DFT results

[r2SCAN+U+rVV10] CsMnF4 in R-3: net magnetic moment = 0.67 μB per atom
[DFT-r2SCAN] RhH2 in Pnnm: volume = 7.3 Å³ per atom
[diffusion Monte Carlo on cohesion (with LDA's fixed nodes)] cubic Rb₂LiScF₆ in Fm-3m, no. 225: cohesive energy by diffusion Monte Carlo = 4.86 eV per atom
[r2SCAN+U] monoclinic Mn₂V₃F₁₂ in C2, no. 5: density = 3.80 g/cm³, energy above competing phases = 63 meV/atom
[r2SCAN+U] LiFeO2 in Pmmn: formation energy = -1.93 eV per atom [observed: LiFeO2 (alloy, Fm-3m): formation enthalpy -750.7 kJ/mol (solution calorimetry)]
[DFT-r2SCAN] cubic Li₂RhAs in F-43m, no. 216: formation energy = -0.59 eV per atom
[DFT-PBE] tetragonal CsMnP in P4/nmm, no. 129: formation energy = -0.43 eV per atom
[DFT-PBEsol] orthorhombic MnPt₃O₆ in Cmmm, no. 65: largest atomic moment = 4.01 μB, magnetisation = 0.00 T, lead of parallel spins over the best other order = -38 meV per magnetic atom
[DFT-r2SCAN] trigonal Mn₂Rh₃As in P-3m1, no. 164: volume = 14.1 Å³ per atom
[DFT-HSE06] monoclinic LiAc₂TaO₆ in P2₁/c, no. 14: net magnetic moment = 0.00 μB per atom
[DFT-PBEsol] monoclinic Sr₂Cu₂O₅ in P2/m, no. 10: density = 5.82 g/cm³, states at Fermi level = 0.46 per eV per atom
[DFT-PBEsol] cubic ZnAl₇ in Fm-3m, no. 225: net magnetic moment = 0.00 μB per atom
[DFT-PBE] monoclinic potassium tetrachlorozincate (K₂ZnCl₄) in P2₁, no. 4: density = 2.18 g/cm³, energy above competing phases = -23 meV/atom, cohesive energy = 2.92 eV/atom
[r2SCAN+U] trigonal NaY₂FeO₄ in P-3m1, no. 164: formation energy = -2.86 eV per atom
[DFT-r2SCAN] thortveitite (scandium disilicate) in C2/m, no. 12: shear modulus = 78.3 GPa, Young's modulus = 204 GPa [observed: Young's modulus 229 GPa (beta (type C), ceramic, 300 K, nanoindentation)]
[DFT-HSE06] monoclinic Cs₆InAs₃ in P2₁/m, no. 11: theoretical band gap = 1.41 eV
[DFT-r2SCAN] Li2CaBeN2 in P-421m: theoretical band gap = 2.31 eV
[DFT-r2SCAN] hexagonal Ta₂CN in P6₃/mmc, no. 194: bulk modulus = 329 GPa
[r2SCAN+rVV10] monoclinic K₄Ra₂SnAs₄ in Cc, no. 9: density = 4.34 g/cm³, energy above competing phases = -30 meV/atom, cohesive energy = 2.89 eV/atom
[the Bethe-Salpeter equation (on r2SCAN's bands)] monoclinic B₂O₂NH in Cc, no. 9: binding energy of the lowest singlet exciton by the Bethe-Salpeter equation = 1.962 eV, height of the first bright exciton above the lowest singlet = 0.000 meV, total oscillator strength of the first bright exciton = 2.40 per nm³, best-polarised oscillator strength of the first bright exciton = 7.2 per nm³, height of the lowest singlet exciton above the lowest triplet = 422.1 meV
[DFT-PBE] rhombohedral TbMg₇ in R-3m, no. 166, non-spin-polarized: shear modulus = 12 GPa, Young's modulus = 33 GPa
[r2SCAN+rVV10] GeH in P-3m1: volume = 17.1 Å³ per atom
[DFT-r2SCAN] rhombohedral copper aluminum disulfide (CuAlS₂) in R3m, no. 160: net magnetic moment = 0.00 μB per atom
[DFT-r2SCAN] orthorhombic lithium beryllium phosphate (LiBePO₄) in Pna2₁, no. 33: formation energy = -2.69 eV per atom
[DFT-r2SCAN] hexagonal Sc₂Cu₃Si in P6₃/mmc, no. 194: density = 5.81 g/cm³, energy above competing phases = 8 meV/atom, cohesive energy = 4.53 eV/atom, states at Fermi level = 0.51 per eV per atom
[r2SCAN+U+rVV10] MnUO4 in Imma: net magnetic moment = 0.83 μB per atom
[PBE0] trigonal Cs₂LiGaF₆ in P-3m1, no. 164: net magnetic moment = 0.00 μB per atom
[r2SCAN+D4] SeIBr in R3: volume = 37.9 Å³ per atom
[DFT-r2SCAN] alpha-tungsten trioxide in P4/nmm, no. 129: volume = 13.9 Å³ per atom [observed: volume 13.83 Å³/atom (diffraction)]
[PBEsol+DMFT at 600 K with a fixed double counting, paramagnetic] tetragonal ScMn₄Al₈ in I4/mmm, no. 139, double counting: fixed, kelvin: 600: paramagnet's gap by DMFT = 0.0 eV, mass enhancement by DMFT = 2.7, electronic heat capacity coefficient γ by DMFT, per formula unit = 58.7 mJ/(mol K²), paramagnet's largest lasting local moment along one axis by DMFT = 1.5 μB, largest instantaneous local moment along one axis by DMFT = 2.42 μB
[DFT-r2SCAN] orthorhombic LiMg₂Rh₂Sb in Amm2, no. 38: net magnetic moment = 0.10 μB per atom
[derived from r2SCAN and from AFQMC on cohesion (with the RPA's size correction)] monoclinic lithium orthoantimonate (Li₃SbO₄) in P2/c, no. 13: cohesive energy by AFQMC per volume = 0.465 eV/Å³